Simulation summary

Cd4STe3 (No. 156) was studied in Stillinger-Weber (force field), where its bulk modulus equals 47 GPa. Within MACE-MPA-0 (machine-learned potential), WRu8 (I4/mmm) is found to have a bulk modulus of 330 GPa. SnNiAu2 (No. 123) was studied in DFT-PBEsol, where its bulk modulus equals 134 GPa. fluorite-type nickel disilicide was studied in SevenNet-0 (machine-learned potential), where its bulk modulus equals 149 GPa. Bi2AuAgSr2 (No. 115) was studied in PET-OMat-S (machine-learned potential), where its bulk modulus equals 42 GPa. SnCdSTe (No. 123) was studied in PET-MAD-S 1.6 (machine-learned potential), where its bulk modulus equals 53 GPa. Within DFT (r2SCAN), SnGa2CdAs4 (No. 121) is found to have a bulk modulus of 63 GPa. Co2InBi2 (P21/m) was studied in PET-OMat-S (machine-learned potential), where its bulk modulus equals 69 GPa. CrCo5Cu2 (I4/mmm) was studied in DFT (r2SCAN) (remark: doubtful), where its bulk modulus equals 176 GPa. Within SevenNet-l3i5+D3(BJ) (machine-learned potential), CdKCO3Cl (No. 187) is found to have a bulk modulus of 48 GPa. Within DFT-PBEsol, Sn2NiBa (No. 63) is found to have a bulk modulus of 62 GPa. Within SevenNet-l3i5 (machine-learned potential), Ta3Ti4Nb2 (No. 164) is found to have a bulk modulus of 144 GPa. Cu6Pd2Pt (No. 12) was studied in EAM (force field), where its bulk modulus equals 127 GPa. Within MACE-MPA-0 (machine-learned potential), NiAg2Al3 (P3m1) is found to have a bulk modulus of 90 GPa. NTe (No. 63) (input structure: Cmcm, No. 63) was studied in rev-vdW-DF2, where its bulk modulus equals 37 GPa. Nb5C4N (R-3m) was studied in DFT-PBEsol, where its bulk modulus equals 320 GPa. AgSc2CSn (No. 123) (at the lattice parameters of MgSc2CSn) was studied in MACE-MPA-0 (machine-learned potential), where its bulk modulus equals 102 GPa. Within DFT (r2SCAN), InFeCe3 (No. 221) is found to have a bulk modulus of 67 GPa. AlCoSc3 (No. 194) was studied in MACE-MPA-0 (machine-learned potential), where its bulk modulus equals 69 GPa. Within DFT-PBEsol, IrMgCsCl6 (No. 149) is found to have a bulk modulus of 20 GPa. cobalt disilicide (No. 12) was studied in DFT-PBEsol, where its bulk modulus equals 176 GPa. In experiments on CoSi2 (Fm-3m), the bulk modulus is 158 GPa (298 K, 660 A film on Si(100), from fitted C11 and C12, Brillouin scattering). AuScO2 (R-3m) (on the lattice of AgScO2) was studied in DFT (r2SCAN), where its bulk modulus equals 147 GPa. Within DFT-PBEsol, In4Ag5Ni (No. 12) is found to have a bulk modulus of 83 GPa. Within DFT-PBEsol, rock-salt ZnO (Fm-3m) is found to have a bulk modulus of 189 GPa. Measurements on ZnO (Fm-3m) find a bulk modulus of 202.5 GPa (powder, 300 K, high-pressure X-ray diffraction).